Experiment gives unstrained SiO2 (phase not stated) a band gap of 9.0 eV (300 K). At the HSE06@PBE level, monoclinic SiO2 (C2/c) (uniaxial strain ∥ [100]: -1.5%) shows a theoretical band gap of 7.7 eV. According to GW (G0W0@PBE), trigonal lanthanum yttrium oxide LaYO3 (P3m1) (+2.4% biaxial strain parallel to (0001), zero out-of-plane strain) has a theoretical band gap of 5.8 eV. Experiment gives PbSe0.5Te0.5 (alloy, Fm-3m) a band gap of 0.3 eV (300 K, optical gap). At the r2SCAN level, tetragonal Pb2SeTe (P-4m2) shows a theoretical band gap of 0.4 eV. At the PBEsol level, tetragonal InGaSeTe (P4mm) shows a theoretical band gap of 0.0 eV. According to rev-vdW-DF2, SnCdO2 (P4/nmm) (on the lattice of SnZnO2) has a theoretical band gap of 0.0 eV. According to PBEsol, orthorhombic Tl6SiGeF14 (Cmmm) has a theoretical band gap of 3.4 eV. Measurements on unstrained Ba2ZrTiO6 (alloy, Pm-3m) find a band gap of 3.3 eV (diffuse reflectance). According to HSE06, orthorhombic barium zirconium titanium oxide Ba2ZrTiO6 (Pmm2) (+1.5% [001] uniaxial strain, lateral dimensions fixed) has a theoretical band gap of 3.9 eV. According to HSE06, monoclinic scandium indium nitride Sc7InN8 (P2/m) has a theoretical band gap of 1.4 eV. At the HSE06 level, monoclinic titanium platinum sulfide TiPtS4 (P2/m) (constrained to the ZrPtS4 lattice) shows a theoretical band gap of 1.0 eV. At the r2SCAN level, orthorhombic zirconium niobium oxide ZrNbO4 (P21212) (remark: doubtful: a missing or small moment may come from starting with too little spin, or none) shows a theoretical band gap of 0.0 eV. At the PW91 level, rhombohedral Au5Cu intermetallic (R32) shows a theoretical band gap of 0.0 eV. According to r2SCAN, monoclinic Ag2BeSiO4 (Pc) has a theoretical band gap of 1.5 eV. At the PBEsol level, rhombohedral Li2Co3SbO8 (R-3m) shows a theoretical band gap of 0.7 eV. At the PBE0 level, orthorhombic Li2Cu2NCl (Immm) (+1.5% biaxial strain parallel to (010), zero out-of-plane strain) shows a theoretical band gap of 3.5 eV. In experiments on unstrained Lu2CdS4 (Fd-3m), the band gap is 2.5 eV (powder, 300 K, optical). According to PBE, Lu2CdS4 (Fd-3m) (-0.8% biaxial strain in the (001) plane) has a theoretical band gap of 1.1 eV. At the GW (G0W0@PBE) level, Y2O2Se (I4/mmm) (at 6 GPa) shows a theoretical band gap of 3.6 eV. According to PBE+D3, monoclinic Al4P2AsSb (Cm) has a theoretical band gap of 0.8 eV. According to rev-vdW-DF2, CdPb3Cu2O6 (P4mm) (on the lattice of CdSn3Cu2O6) has a theoretical band gap of 0.0 eV. According to GW (G0W0@PBE), orthorhombic cadmium zinc fluoride CdZnF4 (Cmmm) has a theoretical band gap of 6.1 eV. According to LDA, Pb2Sn2S3Se (R3m) (remark: doubtful: the k-points may have missed a band edge, or a crossing of bands) has a theoretical band gap of 0.3 eV. At the PBE+D3(BJ) level, Sn3Ge3Si2 (Pmm2) (+2% uniaxial strain along [010]) shows a theoretical band gap of 0.0 eV. At the GW (G0W0@LDA) level, Cd3SSe2 (P3m1) shows a theoretical band gap of 1.0 eV. Experiment gives CoS2 (Pa-3) at ambient pressure a band gap of 0 eV (a metal, no gap). According to PBEsol, CoS2 (Pa-3) (at 4.5 GPa) has a theoretical band gap of 0.0 eV. At the HSE06 level, tetragonal lead calcium tin oxide PbCaSn2O6 (P4/mmm) shows a theoretical band gap of 3.3 eV. According to HSE06, trigonal Sr3Al3Si2TaO14 (P321) has a theoretical band gap of 6.4 eV. In the lab, ZrTiO4 (alloy, Pbcn) shows a band gap of 3.65 eV (diffuse reflectance at room temperature). At the LDA level, tetragonal zirconium titanium oxide ZrTiO4 (P-4m2) shows a theoretical band gap of 2.3 eV. According to PBEsol, Be4TeO7 (F-43m) (at 12 GPa) has a theoretical band gap of 1.9 eV. At the r²SCAN0 level, tetragonal HfGeSi2O8 (I-4m2) (constrained to the HfSnSi2O8 lattice) shows a theoretical band gap of 3.4 eV. Experimentally, unstrained SiC (6H, P63mc) has a band gap of 3.02 eV. At the HSE06@PBE level, hexagonal SiC (P-6m2) ((0001) plane strained biaxially by +3.6%) shows a theoretical band gap of 2.0 eV. At the GW (G0W0@LDA) level, tetragonal sodium magnesium zinc arsenide Na2MgZnAs2 (P-4m2) shows a theoretical band gap of 1.0 eV. At the SCAN level, a free-standing 2D crystal of HfSSe (uniaxial ε = -1.6% along the shortest lattice translation) shows a theoretical band gap of 0.8 eV. According to GW (G0W0@PBE), orthorhombic ZrGeO4 (Cmmm) has a theoretical band gap of 2.8 eV.